Q: What does DFT-PBEsol give for HfTiO4 (C2/m, no. 12) (biaxial ε_∥ = +2.4%, (001) plane)?
A: The volume is 13 Å³/atom.

Task: estimate the PET-OMat-S (machine-learned potential) result for YNi2Si2 (I4/mmm, no. 139) (uniaxial strain ∥ [001]: +1%).
Answer: volume 15 Å³/atom
Experiment gives unstrained YNi2Si2 (I4/mmm) a volume of 14.97 Å³/atom (diffraction).

Q: What does revPBE give for Li2CuSb (F-43m) (-1% biaxial strain in the (001) plane)?
A: The volume is 16 Å³/atom.

Task: estimate the DFT-r2SCAN result for wurtzite SiGe (uniaxial strain ∥ [11-20]: +2.4%).
Answer: volume 22 Å³/atom

Q: What does DFT-PBEsol give for cubic HgF2?
A: The volume is 14 Å³/atom.
In the lab, HgF2 (Fm-3m) shows a volume of 14.17 Å³/atom (diffraction).

Q: What does PET-OMat-S (machine-learned potential) give for LuTaO4 (P-4m2, no. 115) (external pressure of 12 GPa)?
A: The volume is 11 Å³/atom.
In the lab, LuTaO4 (P2/c) at ambient pressure shows a volume of 11.92 Å³/atom (diffraction).

Q: What does MACE-MPA-0 (machine-learned potential) give for Ag3Cd (P63/mmc) (+0.75% uniaxial strain along [0001])?
A: The volume is 19 Å³/atom.

Task: estimate the PBE+D3(BJ) result for W4SeS7 (Cm).
Answer: volume 18 Å³/atom

Q: What does PET-OMAD-S+D3(BJ) (machine-learned potential) give for O3-NaCoO2 (uniaxial strain ∥ [1-100]: +1.6%)?
A: The volume is 9 Å³/atom.

Q: What does DFT-PBE give for PtNiSi (F-43m, no. 216)?
A: The volume is 15 Å³/atom.

Task: estimate the PW91 result for Mg2SiO4 (Fd-3m).
Answer: volume 10 Å³/atom
In experiments on it, the volume is 9.36 Å³/atom (diffraction).

Q: What does WC give for Na2CuCl3 (P-3m1, no. 164)?
A: The volume is 20 Å³/atom.

Task: estimate the PET-MAD-S 1.6 (machine-learned potential) result for Ni2Pt2GeSi3 (Pm, no. 6).
Answer: volume 14 Å³/atom

Task: estimate the DFT-PBEsol result for CdIn2GeO6 (R3, no. 146).
Answer: volume 12 Å³/atom

Q: What does EAM (force field) give for CuAl (Pm-3m)?
A: The volume is 14 Å³/atom.
In experiments on CuAl (C2/m), the volume is 14.03 Å³/atom (diffraction).

Q: What does rev-vdW-DF2 give for MoReTe4 (P-3m1, no. 164)?
A: The volume is 25 Å³/atom.